1. Ru2Rh3CoAl6 (Pmmm, no. 47), -3% [001] uniaxial strain: DFT-PBE V/N 13.0 Å3/atom
2. Rb2O6IBr (R3m, no. 160), +1.5% biaxial strain parallel to (10-10): PET-OMat-S+D3(BJ) (machine-learned potential) V/N 19.0 Å3/atom
3. MgZnO2 (P3m1, no. 156), +1% biaxial strain parallel to (10-10): PBE+D3 V/N 12.3 Å3/atom
4. Hf2TaNbC4 (Imma, no. 74), ordered Imma structure with 62% unlike-atom pairs: DFT-PBE V/N 11.8 Å3/atom
5. Mo3TlTe3 (P6_3/m, no. 176), -0.75% [11-20] uniaxial strain: PET-OMat-S (machine-learned potential) V/N 27.0 Å3/atom [measured: unstrained Mo3TlTe3 (P63/m): volume 25.20 Å³/atom (diffraction)]
6. NiCu (P-6m2, no. 187), -1% biaxial strain parallel to (0001): PET-OMat-S (machine-learned potential) V/N 11.1 Å3/atom
7. Pb3HfSn2O9 (P4/mmm, no. 123), external pressure of 2.5 GPa: SevenNet-0 (machine-learned potential) V/N 13.9 Å3/atom
8. ZrW2 (Fd-3m, no. 227): DFT-PBEsol V/N 18.1 Å3/atom [measured: volume 18.36 Å³/atom (diffraction)]
9. Hg4SSeTe2 (Pm): DFT-PBE V/N 32.8 Å3/atom
10. Sn2SeTe (R-3m): PET-OMAD-S (machine-learned potential) V/N 28.6 Å3/atom
11. Nb3HfO8 (Imm2, no. 44): r2SCAN+rVV10 V/N 12.0 Å3/atom
12. Ni4GeSi (P-6m2, no. 187): PET-OMat-S (machine-learned potential) V/N 11.4 Å3/atom
13. TiNbO4 (Cmmm, no. 65): MACE-MPA-0 (machine-learned potential) V/N 11.5 Å3/atom
14. orthorhombic MnP (Pnma), -1.5% uniaxial strain along [010]: DFT-PBE V/N 11.8 Å3/atom [measured: unstrained MnP (Pnma): volume 12.34 Å³/atom (diffraction)]
15. RbYAg8 (C2/m): DFT-PBE V/N 23.4 Å3/atom
16. Sn3STe2 (P-3m1): DFT-PBE V/N 30.0 Å3/atom
17. SiSn (P63mc), at 2 GPa: CHGNet 0.3.0 (machine-learned potential) V/N 26.9 Å3/atom
18. L10 ZnPt (P4/mmm): DFT-PBE V/N 14.6 Å3/atom [measured: volume 14.40 Å³/atom (diffraction)]
19. Zr2Ag (Cmcm): PET-OMAD-S (machine-learned potential) V/N 20.0 Å3/atom [measured: Zr2Ag (I4/mmm): volume 21.08 Å³/atom (diffraction)]
20. inverse perovskite Ba3PbO: optB88-vdW V/N 33.4 Å3/atom [measured: volume 32.54 Å³/atom (diffraction)]
21. NiCuAl3 (I4mm): DFT-PBE V/N 13.6 Å3/atom
22. HfSi5C6 (P3m1, no. 156): SevenNet-0 (machine-learned potential) V/N 11.3 Å3/atom
23. Fe9CoPd2 (P4/mmm, no. 123): DFT-PBEsol V/N 12.1 Å3/atom
24. Ba2LaNbO6 (Fm-3m, no. 225): BLYP V/N 17.3 Å3/atom [measured: Ba2LaNbO6 (C2/m): volume 15.61 Å³/atom (300 K, diffraction)]